Cu4VO4 in C2/m by r²SCAN+U (remark: the magnetic order is undecided) => largest atomic moment 1.61 μB, magnetisation 0.21 T, size of the spin polarisation at Fermi level 1 %, lead of parallel spins over the best other order 0.0 meV per magnetic atom
Cs2MgGe4 in Imm2 by HSE06 => volume 41.9 Å³ per atom
Bi2Pa2NpHfO12 in Cm by HSE06 => formation energy -2.98 eV per atom
α-BeO by HSE06 => calculated band gap 9.58 eV; vs measured: band gap 10.6 eV
BeMnO2 in I-42d by r²SCAN+U => volume 9.5 Å³ per atom
FeSc3O6 in Pcca by r²SCAN+U => density 4.13 g/cm³, energy above competing phases 23 meV/atom
NbP2Se7 in C2/m by r²SCAN+rVV10 => calculated band gap 0.90 eV
V8WGe in C2/m by r²SCAN => volume 13.6 Å³ per atom
Na4AlNH4 in Cmc21 by r²SCAN+rVV10 => magnetic moment 0.00 μB per atom
Ag5TiS4 in P-1 by r²SCAN+rVV10 => formation energy -0.47 eV per atom
Ti2VCN2 in Immm by PBEsol => formation energy -1.39 eV per atom
W2S5 in Amm2 by r²SCAN+rVV10 => formation energy -0.63 eV per atom
NbMn2AlC2 in P63/mmc by r²SCAN => volume 11.5 Å³ per atom
Ba3Sb2O8 in R-3m by HSE06 => volume 17.6 Å³ per atom
AuRuF7 in P212121 by r²SCAN+rVV10 => volume 13.8 Å³ per atom
CoMnO3(OH) in Pm by r²SCAN+rVV10 => shear modulus 146 GPa, Young's modulus 358 GPa
LiY2O2N in R3m by r²SCAN+rVV10 => density 4.70 g/cm³, energy above competing phases 57 meV/atom, cohesive energy 6.23 eV/atom
WP2 in P63/mmc by the learned potential PET-MAD, at its own relaxed structure and not DFT's => volume in a learned potential, at its own relaxed structure 16.49 Å³ per atom, formation energy in a learned potential, at its own relaxed structures -0.403 eV per atom, energy above rivals in a learned potential, at its own relaxed structures -26 meV per atom; vs measured: WP2 (Cmc21): volume 14.64 Å³/atom (diffraction)
SnSF2 in P3m1 by r²SCAN+rVV10 => volume 16.8 Å³ per atom
Mg2Sc2Te5 in P-3m1 by r²SCAN+rVV10 => formation energy -1.03 eV per atom
Bi in I-43d by r²SCAN+rVV10 => formation energy 0.16 eV per atom
Ag2CdO4 in I41/a by r²SCAN => calculated band gap 1.10 eV
Na4WSe4S in P4/nmm by r²SCAN => volume 27.2 Å³ per atom
TbInZrS5 in P21/c by r²SCAN+rVV10 => formation energy -1.66 eV per atom